First-principles data

Compound	Symmetry	System	Theory	Remark	Result	measured
HgZn3Se2Te2	Cm	-	MS0	-	m_e* 0.05 m0	-
Cu2PbSeTe2	Cmc21	-	PET-OMat-S (machine-learned potential)	-	min. optical phonon freq. at Γ (imag. as negative) 23.85 1/cm	-
epsilon-Ti2N	P42/mnm	-1.5% uniaxial strain along [110]	DFT (r2SCAN)	-	electronic density of states near the Fermi level (within about 0.2 eV) 0.456 states/eV per atom; total energy per atom referenced to zero strain 3.474 meV per atom; uniaxial tensile stress (negative in compression) -6.053 GPa	-
BaSnN2	I-42d	-	PET-OMAD-S (machine-learned potential)	-	V/N 18 Å³/atom	-
Cd2ZnSe2Te	I-4m2, tetragonal	-	HSEsol	-	computed lowest direct bandgap 1.294 eV	-
MgSc2SiN4	I-42m	-	DFT (r2SCAN)	-	lattice parameter along the a axis 4.741 Å; cell length c 8.949 Å; crystal density 3.274 g/cc; mean nearest-neighbor separation 1.898 Å	-
CsYTe2	P-3m1, trigonal	-	WC+SOC	-	directional harmonic mean hole mass ⟨1/m_h*⟩⁻¹ 0.288 m0	-
Mo2TiS3Se3	P3m1, trigonal	using the Hf2TiS3Se3 cell parameters	hybrid DFT (HSE06)	-	computed energy gap 0.0 eV	-
Cd4BeTe5	R3m	+2% uniaxial strain along [0001]	DFT (r2SCAN)	-	lattice parameter along the a axis 4.480 Å; cell length c 56.92 Å; crystal density 5.522 g/cc; mean nearest-neighbor separation 2.729 Å; shortest Te–neighbor distance in the first coordination shell 2.446 Å; longest Te–neighbour distance in the first coordination sphere 2.851 Å	-
AlBNP	Pmc21, orthorhombic	+3% biaxial (100) strain at constant perpendicular cell length	SCAN+rVV10	-	computed lowest direct bandgap 1.292 eV	-
CaCdGe	P4/nmm, tetragonal	-	DFT (r2SCAN)	-	crystal density 5.257 g/cc; mean nearest-neighbor separation 2.925 Å; lattice parameter along the a axis 4.399 Å; cell length c 7.348 Å; average nearest-neighbor distance at the 12-coordinate Cd site 3.089 Å	-
AlGeSe	R-3m, rhombohedral	-	DFT (LDA)	doubtful	m_e* 0.10 m0	-
Zn2SnGeO6	R3, rhombohedral	-	SevenNet-0+D3(BJ) (machine-learned potential)	-	min. optical phonon freq. at Γ (imag. as negative) 111.5 1/cm	-
WC-type niobium(III) nitride	-	-	PET-OMat-S (machine-learned potential)	without LO-TO splitting	highest-frequency Γ mode without LO–TO splitting 531 1/cm	-
AlCl3 (aluminium trichloride)	R-3, rhombohedral	under 4.5 GPa	HSE06+D3	without LO-TO splitting	highest-frequency Γ mode without LO–TO splitting 469 1/cm	-
V4C3O	Cmmm, orthorhombic	-	DFT (r2SCAN)	-	V/N 9 Å³/atom	-
YNbO4 (yttrium orthoniobate)	I41/amd, tetragonal	-	DFT-PBEsol	-	directional harmonic mean hole mass ⟨1/m_h*⟩⁻¹ 1.496 m0; polycrystalline shear modulus in the Voigt-Reuss-Hill approximation 42.45 GPa; Young's modulus (Voigt–Reuss–Hill average) 115.3 GPa; stiffness matrix element C11 234.3 GPa; stiffness matrix element C12 70.25 GPa	-
Sr2SnSi2	P2/m, monoclinic	-	PET-OMat-S (machine-learned potential)	-	V/N 27 Å³/atom	-
LuScO4	Cm, monoclinic	-	hybrid DFT (HSE06)	doubtful	directional harmonic mean hole mass ⟨1/m_h*⟩⁻¹ 1.813 m0	-
Mo5Al	Cmmm, orthorhombic	using the Nb5Al cell parameters	DFT (r2SCAN)	-	λ_ep 0.922; conduction-electron mean free path at room temperature 1.940 nm	-
Ga4BAs3Sb2	R3m, rhombohedral	using the Al4BAs3Sb2 cell parameters	WC	-	electronic density of states near the Fermi level (within about 0.2 eV) 0.053 states/eV per atom	-
Pb3HgTe4	C2/m, monoclinic	-	DFT-PBEsol	-	min. optical phonon freq. at Γ (imag. as negative) 17.57 1/cm	-
CdCN2 (cadmium carbodiimide)	R-3m, rhombohedral	+0.75% [11-20] uniaxial strain	optB86b-vdW	-	computed lowest direct bandgap 2.343 eV	-
RuZn6	Fm-3m, cubic	-	hybrid DFT (HSE06)	-	computed energy gap 0.0 eV	-
ZrTiSnS6	P3m1, trigonal	-	PET-OMAD-S+D3(BJ) (machine-learned potential)	without LO-TO splitting	highest-frequency Γ mode without LO–TO splitting 372 1/cm	-
GeBi2Te4	R-3m, rhombohedral	-	rVV10	without LO-TO splitting	highest-frequency Γ mode without LO–TO splitting 140 1/cm	highest zone-centre phonon = 152 cm⁻¹ (single crystal, 300 K, Raman scattering)
BaZn2Si	R-3m, rhombohedral	-	MACE-MPA-0 (machine-learned potential)	-	formation energy from the elements -0.1 eV per atom	-
BaAg2ZnSn	Imm2, orthorhombic	-	DFT-PBEsol	-	electronic density of states near the Fermi level (within about 0.2 eV) 0.366 states/eV per atom; polycrystalline shear modulus in the Voigt-Reuss-Hill approximation 19.63 GPa; Young's modulus (Voigt–Reuss–Hill average) 52.86 GPa; polarization-averaged intraband plasma energy 4.209 eV; direction-averaged ρλ 19.88 10⁻¹⁶ Ω m²; Poisson's ratio (Hill) 0.347	-
Cd3HgS3Se	P3m1, trigonal	-	Stillinger-Weber (force field)	-	stiffness matrix element C44 31.14 GPa; Poisson's ratio (Hill) 0.264; polycrystalline longitudinal sound velocity 4.287 km/s; v_t (polycrystal) 2.428 km/s; elastic-constant Debye temperature T_D 272.8 K	-
CsKLi2ZrSe4	P2, monoclinic	-	r²SCAN+D3(BJ)-ATM	-	directional harmonic mean hole mass ⟨1/m_h*⟩⁻¹ 1.058 m0	-
Ta5Pt	Cmmm, orthorhombic	-	PET-MAD-S 1.6 (machine-learned potential)	-	V/N 17 Å³/atom	-
KLaBaF6	P-6, hexagonal	using the KLaPbF6 cell parameters	RS-DDH	-	computed lowest direct bandgap 11.62 eV	-